formula  space group  case  measured  theory  result
YAg2  No. 139  -  formation enthalpy = -79.8 kJ/mol (high-temperature direct synthesis calorimetry)  rVV10  E_form -0.35 eV atom⁻¹
CaMn2P2  No. 164  +1.5% strain along [0001], no Poisson relaxation  -  r²SCAN  ⟨dNN⟩ 2.476 Å; minimum first-shell coordination distance d_min of Mn 2.360 Å; maximum distance from Mn to its first-shell neighbors 2.362 Å
Ti4Pt  R-3m  -  -  r²SCAN  electronic DOS in a window of about ±0.2 eV centered on the Fermi energy 1.237 states/eV per atom
Ti2Ni  No. 140  -  -  SCAN+rVV10  computed energy gap 0.00 eV